BiNi2BP2O10 (P21/m): theory against experiment

Volume
- lab: 10.81 Å³/atom (293 K, diffraction)
- calculated, r2SCAN+U: 10.77 Å³/atom